{"formula": "Zr4Ti2NbN7", "sg": "R-3m", "xc": "MACE-MPA-0 (machine-learned potential)", "single-crystal elastic constant C44 [GPa]": 154.8, "Poisson's ratio (Hill)": 0.293, "speed of sound (longitudinal, polycrystalline) [km/s]": 7.918, "polycrystalline shear wave velocity [km/s]": 4.282, "Debye temperature from elastic constants [K]": 634.6}
{"formula": "anatase titanium dioxide", "sg": "I4_1/amd", "case": "-2% biaxial strain parallel to (001)", "experiment": "unstrained TiO2 (anatase, I41/amd): smallest direct gap = 3.5 eV", "xc": "r²SCAN+D3(BJ)", "calculated smallest valence-to-conduction band gap at the same k-point [eV]": 3.038}
{"formula": "orthorhombic ordered Pd2Ge0.5Si0.5", "sg": "Pmn2_1", "xc": "AM05", "calculated VBM–CBM gap [eV]": 0.00}
{"formula": "wurtzite AlAs", "sg": "P63mc", "experiment": "AlAs (F-43m): volume = 22.67 Å³/atom (diffraction)", "xc": "GFN1-xTB (tight binding)", "volume [Å³/atom]": 21.7}
{"formula": "orthorhombic ordered Sn0.125Ge0.875", "sg": "Pmm2", "xc": "PBE", "volume [Å³/atom]": 25.4}
{"formula": "TiSnF8", "case": "2D sheet", "xc": "PW91", "calculated smallest valence-to-conduction band gap at the same k-point [eV]": 3.936}
{"formula": "orthorhombic Ni3Pd", "sg": "Pmmn", "case": "spin-unpolarized", "xc": "PBE", "lattice parameter a [Å]": 4.222, "b-axis length [Å]": 5.119, "unit-cell parameter c [Å]": 4.461, "mass per unit volume [g/cm^3]": 9.731, "mean nearest-neighbour distance [Å]": 2.503}
{"formula": "TiGa2AlP4", "sg": "Pm", "xc": "PET-OMat-S (machine-learned potential)", "volume [Å³/atom]": 21.4}
{"formula": "tetragonal Ruddlesden-Popper Sr3Hf2O7", "case": "-1% axial strain in the [110] direction", "xc": "SevenNet-l3i5 (machine-learned potential)", "volume [Å³/atom]": 14.9}
{"formula": "cubic Al4Sb3N", "sg": "P-43m", "xc": "PBEsol", "volume [Å³/atom]": 22.9}
{"formula": "Mg5HgSe5Te", "sg": "P3m1", "xc": "PBEsol", "average electron effective mass [m₀]": 0.13}
{"formula": "cubic Mg4GeSiO8", "sg": "F-43m", "xc": "MACE-MPA-0+D3(BJ) (machine-learned potential)", "ΔEf [eV atom⁻¹]": -2.79}
{"formula": "NaSb", "sg": "P4/mmm", "xc": "PBEsol+SOC", "remark": "doubtful", "D(E) averaged from about 0.2 eV below to about 0.2 eV above EF [states/eV per atom]": 0.303}
{"formula": "monoclinic Fe3Al2VO8", "sg": "C2/m", "xc": "PBE+U", "volume [Å³/atom]": 10.6}
{"formula": "rhombohedral TaSi4C5", "sg": "R3m", "xc": "GFN1-xTB (tight binding)", "remark": "without LO-TO splitting", "highest optical phonon frequency at Γ [cm^-1]": 809}
{"formula": "CaC2-type barium carbide", "xc": "HSE06@PBE", "calculated smallest valence-to-conduction band gap at the same k-point [eV]": 3.388}